| Compound | Symmetry | Theory | Result | experiment |
|---|---|---|---|---|
| cubic SrGeO3 | - | r2SCAN | shear modulus G 136 GPa; Young's modulus 331 GPa; ν 0.21; volumetric mass density 6.29 g/cm3; bulk modulus 193 GPa; AU 0.25 | bulk modulus 203 GPa (powder, synchrotron X-ray diffraction at 22-55 GPa); SrGeO3 (triclinic, P-1): density 4.47 g/cm³ (direct density measurement) |
| AgSb2F12 | P-1 | r2SCAN+rVV10 | stiffness coefficient c44 11.3 GPa; stiffness coefficient c55 17.3 GPa; stiffness coefficient c66 5.3 GPa; stiffness coefficient c14 -3.2 GPa; stiffness coefficient c15 -1.5 GPa; stiffness coefficient c16 -0.1 GPa | - |
| PbAc3Ga5O14 | P321 | r2SCAN | Pb 6s orbital occupancy per atom 0.9; Pb 6s-band center vs. VBM (occupied states) -6.59 eV; Pb 6p orbital occupancy per atom 0.9; Pb 6p-band center vs. VBM (occupied states) -2.92 eV; Ga 4s orbital occupancy per atom 0.5; Ga 4s-band center vs. VBM (occupied states) -4.91 eV | - |
| SrCa2LaIr | P4/mmm | r2SCAN | K0 35 GPa | - |
| Nb8Ni2PdSb4 | I-42m | r2SCAN | mean Nb Bader volume 15.9 Å3; mean Ni Bader volume 13.8 Å3; mean Pd Bader volume 20.2 Å3; mean Sb Bader volume 24.2 Å3 | - |
| Mg4Sc3S8 | C2/m | r2SCAN | K0 82 GPa | - |
| cotunnite-type MnF2 | Pnma | r2SCAN+U | avg. Bader charge (Mn) 1.67 e; avg. Bader charge (F) -0.83 e | - |
| PtCuGa | P3m1 | r2SCAN | intraband plasma frequency 7.13 eV; square root of the mean-square Fermi velocity 10.3 ×10⁵ m/s; ρλ 10.2 ×10⁻¹⁶ Ω m²; ħω_p,min 5.23 eV; ħω_p (max) 7.91 eV; ρλ product along the best axis 8.36 ×10⁻¹⁶ Ω m² | - |
| Ba4Pd3Zn | Pmm2 | r2SCAN | barium 5d density of states at the Fermi energy per eV per barium atom 0.67; palladium 4d density of states at the Fermi energy per eV per palladium atom 0.090; zinc 3d density of states at the Fermi energy per eV per zinc atom 0.006 | - |
| FePd5S | P4/mmm | r2SCAN | intraband plasma frequency 2.50 eV; square root of the mean-square Fermi velocity 2.79 ×10⁵ m/s; ρλ 24.6 ×10⁻¹⁶ Ω m²; ħω_p,min 2.06 eV; ħω_p (max) 2.69 eV; ρλ product along the best axis 20.8 ×10⁻¹⁶ Ω m² | - |
| Zr2Al5Si | Pbam | r2SCAN | electronic DOS at the Fermi energy 0.51 per eV per atom | - |
| Ca2AlWO6 | P21/c | r2SCAN+U | average spin moment per W atom including induced moments 1 μB | - |
| RbK3H4 | I4/mmm | r2SCAN | E(VB) − E(VB−1) 0.06 eV | - |
| YBi2TaO8 | Cmmm | r2SCAN | yttrium 4d density of states at the Fermi energy per eV per yttrium atom 0.034; bismuth 6s density of states at the Fermi energy per eV per bismuth atom 0.35; bismuth 6p density of states at the Fermi energy per eV per bismuth atom 0.010; tantalum 5d density of states at the Fermi energy per eV per tantalum atom 0.10; oxygen 2p density of states at the Fermi energy per eV per oxygen atom 0.22 | - |
| CsAgBeCl4 | P21/m | r2SCAN+SOC | magnitude of the valence-band spin splitting 0.00 meV; linear-in-k valence-band spin-splitting parameter 0.00 eV Å; spin-orbit-induced spin splitting in the conduction band 0.00 meV; spin-splitting coefficient αCB 0.00 eV Å | - |
| La3TlC | Pm-3m | r2SCAN | imaginary part of the interband dielectric function at 0.5 eV 24; imaginary part of the interband dielectric function at 0.75 eV 24; imaginary part of the interband dielectric function at 1 eV 23; imaginary part of the interband dielectric function at 1.25 eV 27; imaginary part of the interband dielectric function at 1.5 eV 20; imaginary part of the interband dielectric function at 2 eV 18 | - |